## tetragonal TiCl2F in P42/mmc
HSE results
theoretical energy band gap: 2.63 eV

## orthorhombic LiCrSnO4 in Imma
HSE results
theoretical energy band gap: 4.05 eV

## monoclinic sodium aurate in C2/m
r2SCAN+rVV10 results
theoretical energy band gap: 1.63 eV

## monoclinic CsCd2Se3 in C2
G0W0 with spin-orbit coupling results
theoretical energy band gap: 2.60 eV

## rhombohedral ordered Sr0.5Ca0.5S in R-3m
GGA-PBE results
theoretical energy band gap: 2.42 eV

## UAuSi in P63/mmc
GGA-PBE results
theoretical energy band gap: 0.00 eV

## tetragonal BaAgTiRuO6 in P4mm
r²SCAN results
theoretical energy band gap: 0.40 eV

## orthorhombic Na2ZnSe2 in Ibam
HSE results
theoretical energy band gap: 2.88 eV
experiment: band gap = 2.9 eV (powder, diffuse reflectance)

## monoclinic CsLa2CuS4 in C2/m
HSE results
theoretical energy band gap: 2.70 eV

## Ca2Lu3P4 in R-3m
r2SCAN+rVV10 results
theoretical energy band gap: 0.00 eV

## Ga2S3 in R3m
DD-r2SCANH with spin-orbit coupling results
theoretical energy band gap: 3.06 eV
experiment: Ga2S3 (α): optical gap = 3.42 eV (77 K)

## orthorhombic PrMgNi4H4 in Pmn21
r²SCAN results
remark: 4f levels left out
theoretical energy band gap: 0.00 eV

## CuAuIn2Te4 in P-42m
r2SCAN+rVV10 results
theoretical energy band gap: 0.72 eV

## rhombohedral NaZrAsSe in R3m
HSE results
theoretical energy band gap: 0.84 eV

## tetragonal TaMoCl7 in P42/mmc
r2SCAN+U results
theoretical energy band gap: 0.49 eV

## CsSc(SeO4)2 in P-3
HSE results
theoretical energy band gap: 6.39 eV

## tetragonal Rb2SiBrF5 in I4mm
DD-r2SCANH with spin-orbit coupling results
theoretical energy band gap: 8.74 eV

## trigonal NaBa2LaSi2O8 in P-3m1
HSE results
theoretical energy band gap: 6.40 eV

## orthorhombic barium titanium trisulfide in Cmc21
r2SCAN+rVV10 results
theoretical energy band gap: 0.07 eV
experiment: BaTiS3 (hexagonal, P63cm): band gap = 0.3 eV (approximate value)

## tetragonal bismuthyl fluoride in I4/m
HSE results
theoretical energy band gap: 4.18 eV
experiment: BiOF (P4/nmm): band gap = 3.4 eV

## orthorhombic LuY2O3Cl3 in Pmmn
r2SCAN+D4 results
theoretical energy band gap: 5.18 eV

## cubic VOsSb in F-43m
r2SCAN+rVV10 results
theoretical energy band gap: 0.39 eV

## EuIrIn4 in Cmcm
r²SCAN results
theoretical energy band gap: 0.00 eV

## BaPb(BO3)2 in R-3
r²SCAN results
theoretical energy band gap: 2.51 eV

## hexagonal BaThF6 in P-6m2
HSE results
theoretical energy band gap: 7.70 eV

## monoclinic InSiI5 in C2/c
r2SCAN+rVV10 results
theoretical energy band gap: 1.53 eV

## tetragonal BaAu2Be2 in I4/mmm
GGA-PBE results
theoretical energy band gap: 0.00 eV

## cubic LiCoSi2 in Fm-3m
r²SCAN results
theoretical energy band gap: 0.00 eV

## RbCdF3 in Pm-3m
HSE results
theoretical energy band gap: 5.25 eV

## monoclinic Pb3PO2F7 in Pm
HSE results
theoretical energy band gap: 5.80 eV

## rhombohedral Y3PS3 in R3c
HSE results
theoretical energy band gap: 1.59 eV

## trigonal WAlSi in P3212
r²SCAN results
theoretical energy band gap: 0.00 eV